Simulation summary

HSE predicts that MoTlOCl$_4$ [C2, No. 5] has a magnetization M of 0.14 μB/atom.
DFT-LDA gives HgZn$_3$S$_2$Se$_2$ [Pmm2, No. 25] a formation enthalpy of -0.65 eV per atom.
mBEEF gives Ni$_6$CoAl [P4/mmm, No. 123] a magnetization M of 0.67 μB/atom.
rev-vdW-DF2 predicts that La$_2$GeI$_2$ [R-3m, No. 166] (under 4 GPa) has a V/N of 33.2 Å³/atom. In experiments on La2GeI2 (R-3m) at ambient pressure, the volume is 37.51 Å³/atom (diffraction).